Compound	Space group	Case	Functional	Remark	Result	experimental value
NbTi2Sb	No. 40	-	TM	-	density of states within about 0.2 eV of the Fermi level 1.394 states/eV per atom	-
In3Rh2	No. 164	at 8 GPa	HSE06	-	lowest optical phonon at the zone centre (negative if imaginary) 115.7 cm⁻¹	-
Ni3IrHf2	No. 166	-	PBEsol	-	elastic constant C33 334.5 GPa; elastic constant C44 104.7 GPa; resistivity times mean free path, ρλ (mean over directions) 12.75 10⁻¹⁶ Ω m²; resistivity times mean free path, ρλ (in the basal plane) 12.76 10⁻¹⁶ Ω m²; resistivity times mean free path, ρλ (along c) 12.72 10⁻¹⁶ Ω m²; Poisson's ratio (Hill average) 0.299	-
ordered Ba0.5Sr0.5MoO4	No. 6	-0.8% biaxial strain in the (100) plane	PBEsol	without LO-TO splitting	top optical phonon 912 cm-1	unstrained Ba0.5Sr0.5MoO4 (alloy, I41/a): highest zone-centre phonon 892 cm⁻¹ (FT-Raman)
CuPt	No. 129	-	PET-MAD-S 1.6 (machine-learned potential)	-	volume 13.5 Å³/atom	-
RuAu2Br6	No. 148	-	PBEsol	-	net moment 0.00 μB/atom	-
ordered Ba2Si0.5Ge0.5Te2Se2	No. 6	-	MACE-MPA-0 (machine-learned potential)	-	lowest optical phonon at the zone centre (negative if imaginary) -43.58 cm⁻¹	-
NiCuSb2	P-3m1	-	rev-vdW-DF2	-	volume 19.2 Å³/atom	volume 18.26 Å³/atom (diffraction)